First-principles data

[rev-vdW-DF2] cubic arsenic dioxide (space group Im3̄m, cubic): mean atomic volume = 11.8 Å^3/atom [measured: AsO2 (Pnma): volume = 13.63 Å³/atom (diffraction)]